bcc Sn (Im-3m) | PBE | volume: 27.6 Å³ per atom [experimental value: Sn (I41/amd): volume 27.05 Å³/atom (diffraction)]
B2 LuMg (Pm-3m) | r2SCAN | volume: 25.7 Å³ per atom [experimental value: volume 25.33 Å³/atom (diffraction)]
LiInO₂ (I4₁/amd), -1.2% biaxial strain in the (001) plane | PBEsol | volume: 10.9 Å³ per atom
ZrSnSe₄ (Imma) | PBE | volume: 27.7 Å³ per atom
Ba₂TiSnO₆ (P4/mmm), -0.75% biaxial strain in the (001) plane | PBE | volume: 13.8 Å³ per atom
Sr₂ZrTiO₆ (P4/mmm) | PBE | volume: 13.4 Å³ per atom
Sc₅SbSe₂Te₇ (P3m1) | r2SCAN+D3(BJ) | volume: 28.9 Å³ per atom
Sr₃HfTi₂O₉ (P4/mmm), -1% biaxial strain in the (100) plane | r2SCAN | volume: 12.5 Å³ per atom
Ga₄AlP₂As₃ (R3m) | GFN1-xTB (tight binding) | volume: 23.1 Å³ per atom
PtRu2GaAl2 (Cmmm) | PBE | volume: 13.9 Å³ per atom
HfTiS₄ (Pmmn) | PBEsol | volume: 21.9 Å³ per atom
LiZnPS₄ (I-4), -3% biaxial strain in the (001) plane | LDA | volume: 19.5 Å³ per atom [experimental value: unstrained LiZnPS4 (I-4): volume 20.96 Å³/atom (diffraction)]
TiMoCSn (Pmm2) | SevenNet-l3i5 (machine-learned potential) | volume: 17.8 Å³ per atom
Co₄HfZrSi₄ (C2/m), +3% uniaxial strain along [100] | PBE | volume: 13.6 Å³ per atom
In₄GaSb₅ (Imm2) | PET-OMAD-S (machine-learned potential) | volume: 33.3 Å³ per atom
rutile TiO2 (P42/mnm), +2% uniaxial strain along [001] | GFN1-xTB (tight binding) | volume: 9.3 Å³ per atom [experimental value: unstrained TiO2 (P42/mnm): volume 10.41 Å³/atom (diffraction)]
Ga2TeS (R-3m) | PBE | volume: 22.0 Å³ per atom
TaNb₂C₃ (R32), +1.5% uniaxial strain along [0001] | PET-MAD-S 1.6 (machine-learned potential) | volume: 11.8 Å³ per atom
diopside (CaMgSi₂O₆) (C2/c) | PBEsol | volume: 11.0 Å³ per atom [experimental value: volume 10.97 Å³/atom (diffraction)]
T′-phase Pr₂CuO₄, +1.6% biaxial strain in the (001) plane | PBE | volume: 13.7 Å³ per atom [experimental value: unstrained Pr2CuO4 (I4/mmm): volume 13.69 Å³/atom (diffraction)]
defect chalcopyrite CdGa₂Se₄ | r2SCAN | volume: 26.1 Å³ per atom [experimental value: volume 25.28 Å³/atom (diffraction)]
MnCoNi₂ (Pmmm) | MEAM (force field) (remark: not the ground state) | volume: 11.3 Å³ per atom
CsGeI3 (R3m) | PBEsol+D3 (remark: doubtful: this method may have relaxed the cell to another structure than the given one) | volume: 39.7 Å³ per atom [experimental value: volume 42.79 Å³/atom (293 K, diffraction)]
c-BN, +3% uniaxial strain along [111] | PBE+D4 | volume: 6.0 Å³ per atom [experimental value: unstrained BN (F-43m): volume 5.91 Å³/atom (diffraction)]
Si₅C₇ (Cm), -0.5% biaxial strain in the (010) plane | PBEsol | volume: 10.3 Å³ per atom
cassiterite (SnO₂), -2% biaxial strain in the (001) plane | SevenNet-l3i5 (machine-learned potential) | volume: 12.3 Å³ per atom [experimental value: unstrained SnO2 (P42/mnm): volume 11.92 Å³/atom (diffraction)]
CaF2 (Fm-3m) | PBE+D3(BJ) | volume: 13.6 Å³ per atom [experimental value: volume 13.50 Å³/atom (100 K, diffraction)]
InS (I4/mcm) | r2SCAN | volume: 25.6 Å³ per atom [experimental value: InS (Pnnm): volume 23.29 Å³/atom (diffraction)]
Fe2HfSi2 (Pbcm) | PBE | volume: 13.1 Å³ per atom
FePS₃ (C2/m), -2.4% biaxial strain in the (001) plane | LDA (remark: not the ground state) | volume: 15.5 Å³ per atom [experimental value: unstrained FePS3 (C2/m): volume 19.73 Å³/atom (diffraction)]
Nb₃MoCo₈ (P-4m2), at 3 GPa | r2SCAN (remark: doubtful) | volume: 12.7 Å³ per atom
HfNb3S8 (P-3m1) | GFN1-xTB (tight binding) (remark: doubtful: it relaxed to a cell whose proportions differ from the given one's by over 8%) | volume: 16.8 Å³ per atom